[DFT-LDA] ZnCdTe2 (P-4m2, tetragonal): theoretical bandgap = 0.9 eV
[GGA-PBE] ZrTi2N2O (I4mm): theoretical bandgap = 0.0 eV
[HSE06@PBE] Ba2PSbO6 (Fm-3m): theoretical bandgap = 2.9 eV
[LDA (VWN)] SrHfSb2Te2 (P4mm, tetragonal), -2.25% biaxial strain in the (100) plane: theoretical bandgap = 0.0 eV
[revPBE] La4Ni3O10 (I4/mmm, tetragonal): theoretical bandgap = 0.0 eV
[GGA-PBE] NiS (Fm-3m, cubic), +4.5% uniaxial strain along [111]: theoretical bandgap = 0.0 eV; vs experimental value: unstrained NiS (hexagonal NiAs-type, low-temperature phase, P63/mmc): band gap = 0.15 eV (single crystal, optical reflectivity)
[HSE06@PBE] Na2PtC2 (P-3m1, trigonal): theoretical bandgap = 1.0 eV
[HSE] BaSrZr2O6 (Amm2, orthorhombic): theoretical bandgap = 4.8 eV